Compound  Space group  System  Functional  Result  experiment
shcherbinaite (V2O5)  -  -  r2SCAN+D4  lattice constant a 3.535 Å; lattice constant b 11.542 Å; lattice constant c 4.278 Å  a = 11.512, b = 4.371, c = 3.564 Å (alpha, orthorhombic layered, Pmnm setting, X-ray diffraction, on the paper's own axes)
rock-salt SmTe  -  4f in valence  PBEsol  lattice constant a 6.352 Å  a = 6.601 Å (NaCl type)
rock-salt CaO  No. 225  -  revTPSS  lattice constant a 4.806 Å  a = 4.811 Å
CaC2  No. 139  -  HSE06+D3  lattice constant a 3.818 Å; lattice constant c 6.340 Å  a = 3.886, c = 6.401 Å (powder, diffraction)